Computed values

formula & symmetry & method & atomic volume [Å3/atom] & measured \\
\hline
Ca$_4$Li$_5$Al$_3$ & P2/m, no. 10 & SevenNet-0 (machine-learned potential) & 24.3 & - \\
SrPdCdGa$_2$ & P4/nmm, no. 129 & PBEsol & 21.2 & - \\
Pb$_3$SSe$_2$ & P-3m1, no. 164 & PBE & 29.0 & - \\
Ta$_2$NbGe$_6$ & C222, no. 21 & SevenNet-0 (machine-learned potential) & 16.5 & - \\
Bi$_2$Te$_2$Se & R-3m, no. 166 & LDA & 31.2 & - \\
Cs$_2$Pd$_2$PtSe$_4$ & Fmmm, no. 69 & MACE-MPA-0 (machine-learned potential) & 30.6 & - \\
Ta2Co & I4/mcm & PBE & 15.6 & volume 15.49 Å³/atom (diffraction) \\
FePt$_2$Ag & C2/m, no. 12 & MACE-MPA-0 (machine-learned potential) & 15.3 & - \\
CdHg3SeTe3 & Cm & r2SCAN & 33.9 & - \\
MgBi$_2$O$_6$ & P4$_2$/mnm, no. 136 & r2SCAN & 12.7 & - \\
In$_2$Ga$_4$ScAlO$_{12}$ & P1, no. 1 & PBEsol & 11.2 & - \\
Pt$_3$ZnS$_4$O$_2$ & Amm2, no. 38 & PBE & 16.1 & - \\
Si & - & PBEsol & 20.1 & volume 20.02 Å³/atom (298 K, diffraction) \\
Mg3ZnCd2Te6 & P31m & PBEsol & 32.7 & - \\
HfZrSn$_2$O$_8$ & P222, no. 16 & SevenNet-0 (machine-learned potential) & 11.7 & - \\
Rb$_2$Ca$_2$Cl$_5$Br & Cmmm, no. 65 & PBEsol & 31.1 & - \\
TaVC$_2$ & P4/mmm, no. 123 & PBE & 10.3 & - \\
YScAl$_4$N$_6$ & Cm, no. 8 & PET-MAD-S 1.6 (machine-learned potential) & 10.0 & - \\
Hg$_4$Te$_3$Se & P-43m, no. 215 & Stillinger-Weber (force field) & 32.2 & - \\
Sc$_3$InN$_4$ & Pm-3m, no. 221 & r2SCAN & 11.8 & - \\
Hf$_2$ZrCN$_2$ & P-3m1, no. 164 & PBE & 12.1 & - \\
Li6VBr8 & Fm-3m & r2SCAN & 21.6 & - \\
Cs4NCl & P-43m & r2SCAN & 64.2 & - \\
orthorhombic CoLiO₄ & Cmmm, No. 65 & PBEsol & 9.3 & - \\